Computed values

- InAl2As2P (Pm): r2SCAN mean distance from the P site to its 4 nearest neighbours 2.472 Å
- TaRuRhNi (Pmmm): HISS density of states within about 0.2 eV of the Fermi level 0.331 states/eV per atom, mean Fermi velocity 6.048 10⁵ m/s
- ordered Mg0.5Zn0.5O (P4/nmm), -3% (001) biaxial strain, out-of-plane dimension fixed: HSE06 computed smallest direct gap 5.252 eV; vs experiment: Mg0.5Zn0.5O (alloy, P63mc): band gap = 4.5 eV (film)
- ScSn2NbO6 (Amm2): PET-OMAD-S (machine-learned potential) volume 14 Å³ per atom